InBPSb in P21/m | PET-OMat-S (machine-learned potential) | volume per atom: 22.2 Å³/atom
SiMoO5 in C2/c | r²SCAN+D3(BJ) | orientationally averaged effective hole mass (harmonic average): 4.252 m_0 | frequency of the highest optical mode at Γ in the computed cell: 1077 cm⁻¹
hexagonal Mo3Rh2Co in #187 | MACE-MPA-0 (machine-learned potential) | softest optical mode frequency at q = 0 (negative if unstable): 64.53 cm⁻¹
Sc2Ni2Si in Immm | r²SCAN+rVV10 | formation energy: -0.73 eV per atom
tetragonal Sc2NiPd in #123 | r2SCAN | volume per atom: 16.7 Å³/atom
rhombohedral ordered Mg0.8Zn0.2Se in #160, at 1.5 GPa | HISS | calculated lowest direct bandgap: 3.578 eV
monoclinic FeSbS in #14 | r2SCAN (remark: without LO-TO splitting) | ω_max(Γ): 413 cm⁻¹
rhombohedral YCd2PO6 in #148 | SevenNet-0 (machine-learned potential) | formation energy: -1.95 eV per atom
tetragonal CaHf2Pt3 in #123 | HSE12s+SOC | calculated energy band gap: 0.00 eV
CsCd4As3 in P4/mmm | PET-OMAD-S (machine-learned potential) | volume per atom: 26.8 Å³/atom; vs experimental value: volume 27.29 Å³/atom (200 K, diffraction)
orthorhombic Mg2TaN3 in #36 | PET-MAD-S 1.6+D3(BJ) (machine-learned potential) | formation energy: -1.32 eV per atom
rhombohedral ordered In0.5Al0.5P0.5Sb0.5 in #160 | SG4 | formation energy: -0.07 eV per atom
trigonal Cd2ZnTe3 in #156 | r2SCAN | volume per atom: 33.0 Å³/atom
cubic RhPdCuAl in #216 | PBEsol | calculated energy band gap: 0.00 eV
SrBePH in P3m1 | r2SCAN | density ρ: 3.478 g/cm3 | average nearest-neighbor distance ⟨d_NN⟩: 1.888 Å | lattice parameter a: 3.900 Å | c-axis lattice parameter: 4.661 Å | mean distance d_avg of the 3 nearest atoms from the Sr site: 2.333 Å
triclinic ordered H2Mg0.5Cd0.5O2 in #1 | PBEsol | Voigt–Reuss–Hill shear modulus: 26.59 GPa | Young's modulus (Voigt–Reuss–Hill average): 71.28 GPa | frequency of the highest optical mode at Γ in the computed cell: 3659 cm⁻¹ | ΔH_mix relative to H2CdO2 (Cm) and H2MgO2 (Cm): 7.676 meV/atom | Poisson's ratio (Hill): 0.340 | longitudinal sound velocity v_l (polycrystalline): 5.320 km/s
rhombohedral InGa5AlAs7 in #160 | r²SCAN+SOC | volume per atom: 23.6 Å³/atom
monoclinic InGaAlSb3 in #8 | LDA | volume per atom: 29.9 Å³/atom
cubic MgY3N in #221, -3% biaxial strain in the (001) plane | SCAN (remark: doubtful: the average over energy may be far from the value at the Fermi level itself, and can even change the other way) | density of states N(E) averaged over approximately E_F ± 0.2 eV: 0.922 states/eV per atom
hexagonal SrAg2Al3 in #191 | LAK | density of states N(E) averaged over approximately E_F ± 0.2 eV: 0.286 states/eV per atom
Y2ScNiCu2Al3 in Amm2 | LDA | formation energy: -0.53 eV per atom
Ti3Rh2Ag in P4/mmm | rev-vdW-DF2 (remark: doubtful) | density of states N(E) averaged over approximately E_F ± 0.2 eV: 1.256 states/eV per atom
Ge2Se3 in R-3m | rVV10 | volume per atom: 23.3 Å³/atom
WC-type molybdenum phosphide | LDA | volume per atom: 13.9 Å³/atom; vs experimental value: volume 14.35 Å³/atom (diffraction)
trigonal ordered Ga0.75Al0.25P0.25As0.75 in #156, -1% biaxial strain in the (0001) plane | r2SCAN | volume per atom: 21.8 Å³/atom
hexagonal ordered Si0.5Sn0.5 in #187, at 1 GPa | GFN1-xTB (tight binding) | volume per atom: 26.9 Å³/atom
rock-salt ZnO in Fm-3m | rigid-ion Morse (force field) | total energy per atom referenced to the zinc-blende (B3) structure: -77.67 meV/atom
TiTa2W3N6 in P3m1 | PET-OMat-S (machine-learned potential) | volume per atom: 10.5 Å³/atom
cubic ordered Zn2Sn0.5Si0.5O4 in #216 | rigid-ion Morse (force field) | Voigt–Reuss–Hill shear modulus: 51.73 GPa | Young's modulus (Voigt–Reuss–Hill average): 139.6 GPa | single-crystal elastic constant C11: 188.8 GPa | single-crystal elastic constant C12: 136.9 GPa | single-crystal elastic constant C44: 81.92 GPa | Poisson's ratio (Hill): 0.349
orthorhombic ordered ZrZnAl0.5In1.5 in #69 | r²SCAN+SOC (remark: doubtful: it includes the strain energy of another functional's geometry) | ΔH_mix relative to ZrZnAl2 (P4/mmm) and ZrZnIn2 (P4/mmm): 23.27 meV/atom
Ca6Mg3CdAl2 in I4mm | PET-MAD-S 1.6 (machine-learned potential) | Voigt–Reuss–Hill shear modulus: 18.10 GPa | Young's modulus (Voigt–Reuss–Hill average): 45.06 GPa | frequency of the highest optical mode at Γ in the computed cell: 219.2 cm⁻¹ | ΔH_mix relative to Ca3Mg2Al (P4/mmm) and Ca3Cd2Al (P4/mmm): 2.502 meV/atom | Poisson's ratio (Hill): 0.245 | longitudinal sound velocity v_l (polycrystalline): 4.822 km/s
tetragonal indium antimonate in #82 | HSE06+BSE | electron–hole binding energy of the lowest direct excitonic state: 1.439 eV | first bright exciton energy E_X: 3.030 eV | refractive index at λ = 589 nm from the Bethe–Salpeter equation: 1.880